Simulation summary

With DFT-LDA, we obtain for Sb2AsTe (space group C2/m) (+3% shear strain between [010] and [100]) a mean density of states in a window of roughly ±0.4 eV centred on EF of 0.574 states/eV per atom.
Calculations on ScB₄As₅ (space group I-4, tetragonal) with GFN1-xTB (tight binding) yield an elastic modulus C13 of 116.8 GPa, an elastic modulus C33 of 242.2 GPa, an elastic modulus C44 of 27.01 GPa, a Poisson's ratio from the Hill-averaged bulk and shear moduli of 0.396, an isotropic aggregate VP of 5.719 km/s and a polycrystalline transverse sound velocity of 2.371 km/s.
With RPA@r2SCAN, we obtain for HfSnS₃Te (space group P3m1, trigonal) a formation energy per atom of -1.0 eV atom⁻¹.
With sX-LDA, we obtain for a sheet of Sn2SeTe an ionization potential (IP) of 4.3 eV.
With vdW-DF-C09, we obtain for chalcopyrite ZnGeAs₂ (P = 0.5 GPa) a theoretical bandgap of 0.0 eV. Experiment gives ZnGeAs2 (I-42d) at ambient pressure a band gap of 1.15 eV.
Calculations on Fe₄Pd₄Pt₅ (space group I4/m, tetragonal) with PET-OMat-S (machine-learned potential) yield an elastic modulus C44 of 91.80 GPa, a Poisson's ratio from the Hill-averaged bulk and shear moduli of 0.343, an isotropic aggregate VP of 4.381 km/s, a polycrystalline transverse sound velocity of 2.144 km/s and a ΘD (elastic) of 293.1 K.
With r²SCAN, we obtain for ZrHf₂Al₄ (space group I4/mmm, tetragonal) (cell parameters taken from ZrTa₂Al₄) a mean density of states in a window of roughly ±0.2 eV centred on EF of 0.541 states/eV per atom.
Calculations on YPd₂Mg₃ (space group P6/mmm, hexagonal) (cell parameters taken from YNi₂Mg₃) with r2SCAN+rVV10 yield a theoretical bandgap of 0.0 eV.
With GGA-PBEsol, we obtain for Zn₂SnGeAs₄ (space group Aem2, orthorhombic) an energy relative to the ordered I-4 structure of 24.23 meV atom⁻¹.
With GGA-PBEsol, we obtain for LuAgSSe (space group C2/m) (remark: doubtful) a CBM effective mass of 0.84 m0.
With RPA@r2SCAN, we obtain for Ba₂HfBiO₆ (space group P-1, triclinic) a formation energy per atom of -2.7 eV atom⁻¹.
With DD-RSH-CAM, we obtain for ZrTiNi2Si2 (space group P-4m2) a theoretical lowest direct bandgap of 0.595 eV.
Calculations on Ti₃Cu₄ (space group I4/mmm, tetragonal) with GGA-PBEsol yield an average volume per atom of 13 A^3/atom. Measurements on it find a volume of 13.86 Å³/atom (diffraction).
Calculations on SrMgPF (space group P4/nmm, tetragonal) with r2SCAN+rVV10 yield an average volume per atom of 20 A^3/atom.
Calculations on URuB₄ (space group Cmmm, orthorhombic) with r²SCAN yield an average volume per atom of 10 A^3/atom.
Calculations on UCo₂Ni₂In (space group Imm2, orthorhombic) with HSE yield a theoretical bandgap of 0.0 eV.
Calculations on SeO₂ (space group Aea2, orthorhombic) with rev-vdW-DF2 yield a CBM effective mass of 1.25 m0.
With DFT-LDA, we obtain for SrPtCl6 (space group R-3m) (remark: doubtful) a hole effective mass mh* harmonically averaged over directions of 2.853 m0.
Calculations on GeH₃Cl (space group Cmc2₁, orthorhombic) (P = 1 GPa) with HSE06+D3 yield a CBM effective mass of 0.53 m0.
With HSE, we obtain for Ta4RhAl (space group I422) (remark: without LO-TO splitting) a top zone-centre optical mode of 433 1/cm.
With optB86b-vdW, we obtain for Sr₃NbFe₂S₉ (space group P-3m1, trigonal) (remark: doubtful: it includes the strain energy of another functional's geometry) a formation energy per atom of -1.2 eV atom⁻¹.
With r²SCAN, we obtain for Cu₂Ga₂STe₃ (space group Pc, monoclinic) (ordered P1 structure with 42% unlike-atom pairs) a CBM effective mass of 0.12 m0.
Calculations on CaVCrB₆ (space group Imm2, orthorhombic) (+1.6% (001) biaxial strain) with r²SCAN yield a longest V bond length in the first coordination shell of 2.257 Å and a lattice strain Δd/d0 of the (001) planes of -0.825 %.
Calculations on Y₃ScGeBiSe₂ (space group Pm, monoclinic) with r²SCAN yield a formation energy per atom of -1.5 eV atom⁻¹.